{"formula": "C15 Co2Ta", "sg": "Fd-3m, No. 227", "xc": "PBEsol+DMFT", "long-time d-shell moment in the paramagnet (maximum over sites) [μB]": 0.270, "largest instantaneous d-shell magnetic moment [μB]": 1.498}
{"formula": "Mn2Ga5", "sg": "P4/mbm", "case": "V substituting for Mn, 1 in 12", "xc": "PBEsol+DMFT", "long-time d-shell moment in the paramagnet (maximum over sites) [μB]": 2.257, "largest instantaneous d-shell magnetic moment [μB]": 2.777}
{"formula": "Mg7NiO8", "sg": "P4/mmm", "xc": "r2SCAN+rVV10", "largest single-site spin moment (m_max) [μB]": 1.689}
{"formula": "(100)-oriented Ca3CuRh surface", "sg": "Pmmn, No. 59", "case": "12.6-Å-thick slab", "xc": "rev-vdW-DF2", "remark": "doubtful", "electronic DOS in a window of about ±0.2 eV centered on the Fermi energy [states/eV per atom]": 0.596}
{"formula": "Fe13Ge3", "sg": "Pm-3m", "case": "Os substituting for Fe (site 2 of 4), 1 in 26", "xc": "PBEsol", "ΔE_sub [eV]": 0.48}
{"formula": "AgAu4Ga3La2", "sg": "C222, No. 21", "case": "substitutional Sn on the Ga site (4-fold site), 1 out of 9", "xc": "vdW-DF2", "electronic DOS in a window of about ±0.4 eV centered on the Fermi energy [states/eV per atom]": 0.595}
{"formula": "Cd7S6Se2Zn", "sg": "P3m1, No. 156", "case": "neutral vacancy on the Se sublattice (next to 4 Cd), 48-atom host supercell", "xc": "PBEsol", "calculated largest gap near EF [eV]": 1.143, "calculated HOMO-LUMO gap [eV]": 1.143}
{"formula": "CaAg2GeF8", "sg": "Cmmm", "case": "neutral Ge interstitial, 24-atom cell", "xc": "evGW0@r2SCAN", "calculated HOMO-LUMO gap [eV]": 2.724}
{"formula": "InAl2As3", "sg": "Pmn21", "case": "(010) surface, 12.4 Å film", "xc": "r2SCAN", "E_vac − E_VBM [eV]": 5.29}
{"formula": "beta-NbPt3", "case": "substitutional Cd on the Nb site (site 2 of 2), 1 out of 8", "xc": "GAM", "electronic DOS in a window of about ±0.4 eV centered on the Fermi energy [states/eV per atom]": 0.612}
{"formula": "(110)-oriented Ga2PdRu surface", "sg": "Fm-3m, No. 225", "case": "4.3-Å-thick slab", "xc": "BEEF-vdW", "remark": "doubtful: it includes the strain energy of another functional's geometry", "surface formation energy [J/m²]": 1.18}
{"formula": "Cu4Ni4Ru", "sg": "I4/mmm, No. 139", "xc": "HSE06", "E_f [eV/atom]": 0.06}
{"formula": "(11-20)-oriented BiGaO6Te surface", "sg": "P312, No. 149", "case": "10.4-Å-thick slab", "experiment": "bulk BiGaO6Te (P312): band gap = 3.49 eV (298 K, UV-vis diffuse reflectance)", "xc": "HSE06", "calculated energy band gap [eV]": 3.58}
{"formula": "CdCu2GeSe2Te2", "sg": "Fmm2, No. 42", "case": "substitutional As on the Te site, 1 out of 8", "xc": "PBEsol", "electronic DOS in a window of about ±0.4 eV centered on the Fermi energy [states/eV per atom]": 0.276}
{"formula": "Li3NbO4", "sg": "I-43m", "case": "Y substituting for Nb, 1 in 4", "xc": "SevenNet-0+D3(BJ) (machine-learned potential)", "ΔE_sub [eV]": 3.52}
{"formula": "CaIn4Ti2", "sg": "I4/mmm, No. 139", "xc": "HSE06", "bulk modulus B0 [GPa]": 75}